rutile NiF2 (P42/mnm) / PBE+U / atomic volume 11.5 Å³/atom; vs measured: volume = 11.11 Å³/atom (diffraction)